Calculated properties

At the DFT-HSE06 level, orthorhombic CsDyS4Si (space group P2_12_12_1, no. 19) (remark: 4f levels left out) shows a theoretical direct gap Eg^dir of 3.99 eV and a theoretical band-gap energy (incl. SOC) of 3.94 eV.

According to DFT-r2SCAN, the (100) surface plane of orthorhombic cerium(III) telluride (Ce2Te3) (space group Pnma, no. 62) (remark: on (100), next to Ce and Te) has an energy barrier for H2 dissociation from the molecularly adsorbed state (r²SCAN) of 1.03 eV, an energy barrier for dissociating gaseous H2 on the surface (r²SCAN) of 0.919 eV, a r²SCAN co-adsorption energy of adjacent H2 fragments of 0.68 eV and an energy of the H2 dissociation transition state with the r2SCAN functional of 0.92 eV.

According to r2SCAN+rVV10, CaPt (space group R-3m) has a magnetization M of 0.00 μ_B/atom.

According to G₀W₀@r2SCAN, monoclinic ordered Ba1.5Sr0.5MgSi2O7 (space group Cm, no. 8) has a one-shot GW band gap of 7.61 eV.

According to optB86b-vdW, cubic AgBiF6Rb2 (space group Fm-3m, no. 225) has a magnetization M of 0.00 μ_B/atom.

According to DFT-r2SCAN, Tm3CdN (space group Pm-3m) has an average volume per atom of 21.0 A^3/atom.

At the r2SCAN, at 300 K with vibrations level, trigonal barium tetragermanate (BaGe4O9) (space group P321, no. 150) shows a phonon-corrected volume V at room temperature from the r2SCAN meta-GGA of 13.43 A^3/atom. Measurements on BaGe4O9 (P3) find a volume of 13.17 Å³/atom (diffraction).

At the DFT-r2SCAN level, cubic Cu4Te4Ti (space group P-43m, no. 215) shows a magnetization M of 0.00 μ_B/atom.

According to DFT-r2SCAN, ScRuSn (space group I4/mmm) has a calculated density of 7.20 g/cm³, a ΔE vs. competing phases of -69 meV per atom, a cohesive energy Ec of 5.19 eV/atom and a density of states at the Fermi energy of 0.27 per eV per atom.

At the DFT-r2SCAN level, monoclinic S2Sc5 (space group C2/c, no. 15) shows a magnetization M of 0.00 μ_B/atom.

According to DFT-r2SCAN, triclinic Bi4MgO8 (space group P-1, no. 2) has a calculated density of 7.99 g/cm³ and a cohesive energy Ec of 3.93 eV/atom.

At the r2SCANh level, triclinic BeGe8Mg15N32Si8 (space group P1, no. 1) shows a magnetization M of 0.00 μ_B/atom.

At the r2SCAN+rVV10 level, cubic pyrochlore yttrium pyrogermanate shows an enthalpy of formation of -2.93 eV/atom.

At the DFT-r2SCAN level, the (061) orthorhombic CoSi2Y surface (space group Cmcm, no. 63) (spin-restricted) shows an electron work function of 3.96 eV.

According to r2SCAN+U, monoclinic Co3Fe8O16Zn (space group Cm, no. 8) has a theoretical direct gap Eg^dir of 1.67 eV.

According to DFT-r2SCAN, orthorhombic CuRhZr (space group Pnma, no. 62) has an average volume per atom of 16.1 A^3/atom.

According to DFT-HSE06, tetragonal ordered Ba0.25Ca0.75ZrO3 (space group P4/mmm, no. 123) has a theoretical bandgap energy of 4.71 eV.

According to r2SCAN+U, triclinic Ca4Co4GeO32P8Sr3 (space group P1, no. 1) has a G of 36 GPa and a modulus of elasticity of 93 GPa.

According to DFT-r2SCAN, a neutral nitrogen vacancy defect in orthorhombic LaN2Zr2 (space group Immm, no. 71) (N-rich growth conditions) has a formation energy E_f of 4.43 eV.

According to PBE0, monoclinic Li3Ni4O8Sb (space group C2/m, no. 12) has a PBE0 band gap of 4.03 eV.

At the DFT-r2SCAN level, Ga5As3Se3 (space group Pmm2) shows a calculated density of 5.08 g/cm³, a ΔE vs. competing phases of 6 meV per atom and a cohesive energy Ec of 3.32 eV/atom.

According to DFT-r2SCAN, orthorhombic Ge23MnN24V72 (space group Fmm2, no. 42) has an average volume per atom of 11.8 A^3/atom.

According to DD-RSH-CAM, wurtzite cadmium selenide (space group P6_3mc, no. 186) (atoms: as cut) has a theoretical Eg (DD-RSH-CAM) of 2.06 eV. Experimentally, it has a band gap of 1.7 eV (300 K).

According to DD-r2SCANH with spin-orbit coupling, rhombohedral Al2Te6Zn3 (space group R3, no. 146) has a bandgap difference (lowest direct − fundamental, DD-r2SCANH) of 0.11 eV.